tetragonal lanthanum copper oxyselenide [P4/nmm] was studied in PBEsol, where its formation energy equals -2.07 eV per atom.
monoclinic HfTaNbSi$_{6}$ [P2] was studied in MACE-MPA-0 (machine-learned potential), where its formation energy equals -0.48 eV per atom.
cubic rubidium calcium bromide was studied in PBE+D3(BJ), where its volume equals 35.9 Å³ per atom.
tetragonal CdLaYO$_{4}$ [I4mm] was studied in PBE, where its hole mass (harmonic mean over directions) equals 1.183 m_e.
tetragonal Pb$_{2}$AlBiO$_{6}$ [P4/mmm] was studied in LDA, where its volume equals 12.7 Å³ per atom.
Within MACE-MPA-0 (machine-learned potential), B2 RuTi [Pm$\bar{3}$m] is found to have a longitudinal speed of sound in a polycrystal of 6.580 km/s, a transverse speed of sound in a polycrystal of 3.465 km/s and an elastic Debye temperature of 472.3 K.
trigonal Ga$_{3}$PAs$_{2}$ [P3m1] was studied in PBE+D3(BJ), where its theoretical band gap equals 0.52 eV.
When NaFeO2 (β, Pna21) is measured, the ordered moment is 4.2 μB (for Fe, 290 K). NaFeO2 [P41212] (started as P212121) was studied in optB86b-vdW (remark: not the ground state), where its largest spin moment on one atom equals 3.927 μB and its energy relative to the P41212 structure equals 0.00 meV/atom.
trigonal Cd$_{3}$HgZn$_{2}$Se$_{6}$ [P3m1] was studied in Stillinger-Weber (force field), where its elastic constant C44 equals 23.00 GPa, its Poisson's ratio (Hill average) equals 0.293, its longitudinal speed of sound in a polycrystal equals 3.943 km/s, its transverse speed of sound in a polycrystal equals 2.135 km/s and its elastic Debye temperature equals 239.6 K.
h-TiAl$_{2}$ (under biaxial strain of +1.5% in the (001) plane) was studied in PBEsol, where its density of states within about 0.2 eV of the Fermi level equals 0.462 states/eV per atom, its energy relative to the unstrained cell equals 4.595 meV/atom and its mean in-plane stress, positive in tension equals 3.180 GPa.
A 2D form of iron(II) bromide was studied in PBE, where its work function equals 5.20 eV.
Within SevenNet-l3i5 (machine-learned potential), Ba3SrSi8 [Cmmm] is found to have a volume of 25.0 Å³ per atom.
Within LDA, orthorhombic BaFe$_{2}$OS$_{2}$ [Pmmn] (remark: doubtful: it includes the strain energy of another functional's geometry) is found to have a formation energy of -1.25 eV per atom.
RuFe2Pd [P4/mmm] (+0.75% biaxial strain in the (100) plane) was studied in MACE-MPA-0 (machine-learned potential) (remark: not the ground state), where its volume equals 13.7 Å³ per atom.
Within PET-OMat-S (machine-learned potential), trigonal V$_{2}$Nb$_{4}$C$_{3}$ [P$\bar{3}$m1] is found to have a volume of 13.2 Å³ per atom.
cubic Mn$_{2}$Zn$_{2}$OF$_{6}$ [Fd$\bar{3}$m] was studied in PBE+U, where its lattice constant a equals 10.32 Å.
trigonal TaWN$_{2}$ [P3m1] (under biaxial strain of +1.6% in the (0001) plane) was studied in PET-OMAD-S (machine-learned potential), where its energy relative to the unstrained cell equals 6.842 meV/atom and its mean in-plane stress, positive in tension equals 5.490 GPa.
Sc4In3N7 [C2/m] (-1% uniaxial strain along [010]) was studied in PBE, where its theoretical smallest direct gap equals 1.742 eV.
In experiments on Cs2PtCl6 (Fm-3m), a = 10.19 Å (powder) and the density is 4.197 g/cm³. Within PBEsol, vacancy-ordered double perovskite Cs2PtCl6 [Fm-3m] is found to have a lattice constant a of 10.20 Å, a density of 4.221 g/cm³, a mean distance to the nearest neighbour of 2.609 Å, a shortest distance from Pt to its first shell of neighbours of 2.323 Å and a longest distance from Pt to its first shell of neighbours of 2.323 Å.
Within LDA, monoclinic MnNiCl$_{2}$Br$_{2}$ [C2/m] is found to have a formation energy of -0.97 eV per atom.
Within PET-OMAD-S (machine-learned potential), orthorhombic Sn$_{2}$GePb [Pmm2] (under +3.6% shear between [010] and [001]) is found to have an energy relative to the unstrained cell of 2.813 meV/atom and a shear stress of 0.758 GPa.
Within LDA, tetragonal PbSn$_{4}$Se$_{5}$ [I4/mmm] (remark: doubtful: it includes the strain energy of another functional's geometry) is found to have a formation energy of -0.45 eV per atom.
rock-salt sodium hydride was studied in r2SCAN+D3(BJ)-ATM, where its static dielectric constant equals 8.1.
Within HSE06, Ga4PAsSb2 [Cm] (+1.6% biaxial strain in the (001) plane, other dimensions held) is found to have a theoretical smallest direct gap of 0.862 eV.